1. zinc-blende InP in F-43m: PET-OMAD-S (machine-learned potential) mean lattice thermal conductivity at 300 K 61.88 W/(m K), mean lattice thermal conductivity at 300 K with a single isotope of each element 62.52 W/(m K) [experimental value: thermal conductivity 70 W/(m K) (zincblende, 298 K)]
2. Mg2Zn4Se4STe in P1: r2SCAN+D3(BJ)-ATM mean electronic relative permittivity 5.660, long-wavelength refractive index (mean over directions) 2.379
3. ordered Ga₂Se₂.₅S₀.₅ in Cm, #8: LDA energy of mixing from Ga2S3 and Ga2Se3 in the Cm structure 6.129 meV/atom
4. Pb₄Hg₂S₃Se₃ in C2/m, #12: r²SCAN density of states within about 0.4 eV of the Fermi level 0.098 states/eV per atom
5. Pt2Pd in I4/mmm: r²SCAN density of states within about 0.2 eV of the Fermi level 1.816 states/eV per atom, mean Fermi velocity 3.436 10⁵ m/s, Drude plasma energy (mean over directions) 7.656 eV, Drude plasma energy (in the basal plane) 7.697 eV, Drude plasma energy (along c) 7.574 eV, resistivity times mean free path, ρλ (mean over directions) 4.335 10⁻¹⁶ Ω m²
6. LaZrNbO₆ in P312, #149: r2SCAN+D3(BJ)-ATM static dielectric constant 29.0
7. Au₂InBi₂Sb in P4̄m2, #115: r2SCAN+SOC density of states within about 0.4 eV of the Fermi level 0.400 states/eV per atom
8. Zr₂In in P6₃/mmc, #194: PBEsol elastic constant C33 210.8 GPa, elastic constant C44 47.24 GPa, Drude plasma energy (mean over directions) 3.850 eV, Drude plasma energy (in the basal plane) 2.930 eV, Drude plasma energy (along c) 5.224 eV, resistivity times mean free path, ρλ (mean over directions) 11.57 10⁻¹⁶ Ω m²
9. Ge5Si2C in Cmm2, at 16 GPa: LDA volume 16.0 Å³/atom
10. AgCu₂Sn in Ama2, #40: r²SCAN formation energy 0.10 eV/atom
11. In₃BN₃P in P3m1, #156, +2% biaxial strain parallel to (112̄0): PBEsol energy relative to the unstrained cell 9.931 meV/atom, mean in-plane stress, positive in tension 5.364 GPa
12. MgZnO2 in R3m, -1% biaxial strain in the (0001) plane: WC computed smallest direct gap 1.636 eV [experimental value: MgZnO2 (alloy, P63mc): band gap 4.5 eV (film)]
13. BeTe in P3̄m1, #164: PET-OMAD-S+D3(BJ) (machine-learned potential) volume 21.4 Å³/atom
14. Zr₂SSe₂Te in Cm, #8, uniaxial strain ∥ [010]: -1.5%: GAM density of states within about 0.2 eV of the Fermi level 0.122 states/eV per atom
15. Mg4Si3GeN8 in P1: HSEsol computed band gap 5.10 eV
16. scheelite-type BaWO4 in I41/a, at 4.5 GPa: HSE03+SOC computed band gap 6.00 eV
17. TlPF₆ in R3̄m, #166, +1.6% biaxial strain parallel to (0001): PBEsol (remark: doubtful: two programs disagree under PBEsol) volume 15.4 Å³/atom [experimental value: unstrained TlPF6 (Pa-3): volume 15.64 Å³/atom (diffraction)]
18. VMnAl₂ in F4̄3m, #216: HISS (remark: without LO-TO splitting) highest zone-center phonon 445 cm-1
19. Mn₅NiSn₂N₂ in I4/mmm, #139: SevenNet-l3i5 (machine-learned potential) shear modulus (Hill average) 66.79 GPa, Young's modulus (Hill average) 180.0 GPa, highest zone-centre vibration of the computed cell 599.0 cm⁻¹, Poisson's ratio (Hill average) 0.347, longitudinal speed of sound in a polycrystal 5.836 km/s, transverse speed of sound in a polycrystal 2.823 km/s
20. K₂InCl₅ in C2, #5: mBEEF formation energy -1.81 eV/atom
21. GeP₂ in Pa3̄, #205: LDA formation energy 0.02 eV/atom
22. AgCuCdSnSe2S2 in P1: r²SCAN formation energy -0.46 eV/atom
23. TiRuAuSn in I4̄m2, #119: LAK volume 17.3 Å³/atom
24. Cs₂KCo₃Se₆ in C2/m, #12, +2.4% biaxial strain parallel to (100): r²SCAN lowest optical phonon at the zone centre (negative if imaginary) 43.11 cm⁻¹
25. Sr₂SH₂ in I4/mmm, #139: LDA (VWN) (remark: doubtful) hole mass (harmonic mean over directions) 1.254 m_e
26. CsC2N2Br in R-3m: WC (remark: doubtful) hole mass (harmonic mean over directions) 3.294 m_e
27. MgLa3O in Pm-3m: PBEsol resistivity at 300 K 20.6 μΩ cm
28. MgZn5S3Se3 in P3m1: MS2 (remark: doubtful: it includes the strain energy of another functional's geometry) formation energy -0.84 eV/atom
29. Ag₂HgBr₂I₂ in P1, #1, -0.75% biaxial strain parallel to (010): GFN1-xTB (tight binding) computed band gap 3.11 eV
30. ordered InP₀.₂₅Sb₀.₇₅ in R3m, #160: r2SCAN+SOC volume 32.7 Å³/atom
31. LiAgGa2S4 in I-4: HSE06 computed band gap 3.21 eV
32. BaIn₂Te₄ in I422, #97: PBEsol formation energy -0.74 eV/atom